Q: What does rVV10 give for FeMg$_2$ClBr$_5$ (P3m1, no. 156)?
A: The N(E) within ~0.4 eV of E$_F$ is 0.282 states/eV per atom, the spin polarization P close to the Fermi level is -99.05 % and the maximum site-projected spin moment is 3.474 Bohr magnetons.

Q: What does LDA give for AlNaSi (P4/nmm, no. 129)?
A: The N(E) within ~0.4 eV of E$_F$ is 0.146 states/eV per atom.

Task: estimate the PBE+D3(BJ) result for Bi substituting for Se (next to 2 Sn and 1 Zr) in ZrSnSe4 (P2/m) (1 in 16).
Answer: N(E) within ~0.4 eV of E$_F$ 0.284 states/eV per atom

Q: What does AM05 give for TiVCN (R3m, no. 160)?
A: The N(E) within ~0.4 eV of E$_F$ is 0.431 states/eV per atom.

Task: estimate the PBE result for magnesium plumbide (Fm$\bar{3}$m, no. 225) (remark: doubtful).
Answer: N(E) within ~0.4 eV of E$_F$ 0.165 states/eV per atom

Measurements on NiAl (B2, Pm-3m) find a shear modulus of 71.5 GPa (298 K) and a Young's modulus of 206 GPa. Measurements on NiAl (Pm-3m) find a Poisson's ratio of 0.307.
Task: estimate the PBE result for NiAl (P4/mmm, no. 123) (remark: doubtful).
Answer: N(E) within ~0.4 eV of E$_F$ 0.433 states/eV per atom, Hill shear modulus 71.78 GPa, E$_{VRH}$ 187.1 GPa, Poisson's ratio (Voigt–Reuss–Hill average) 0.304, isotropic aggregate V$_P$ 6.583 km s⁻¹ and aggregate shear-wave velocity V$_S$ 3.495 km s⁻¹

Task: estimate the rVV10 result for a neutral Ta vacancy in WTaS$_2$Se$_2$ (P3m1, no. 156) (supercell size: 24 atoms).
Answer: N(E) within ~0.4 eV of E$_F$ 0.284 states/eV per atom

Q: What does r2SCAN give for a neutral H interstitial in ZrTi2N3 (P-3m1) (24-atom cell)?
A: The N(E) within ~0.4 eV of E$_F$ is 0.365 states/eV per atom.

Q: What does PBEsol give for a neutral Ta vacancy in TiTaAl2 (Pmmm) (32-atom cell)?
A: The N(E) within ~0.4 eV of E$_F$ is 0.683 states/eV per atom.

Q: What does PBE give for a neutral Ge vacancy (next to 4 Ge) in PbSiGe$_2$ (P3m1, no. 156) (supercell size: 32 atoms) (remark: doubtful)?
A: The N(E) within ~0.4 eV of E$_F$ is 0.252 states/eV per atom.

Task: estimate the PBEsol result for Al-site Cd (site 5 of 5) in Al$_{10}$Cu$_4$Ru (R$\bar{3}$m, no. 166) (3.33% Cd-doped).
Answer: N(E) within ~0.4 eV of E$_F$ 0.347 states/eV per atom

Q: What does LDA give for N-site O in titanium nitride (1 out of 16)?
A: The N(E) within ~0.4 eV of E$_F$ is 0.410 states/eV per atom.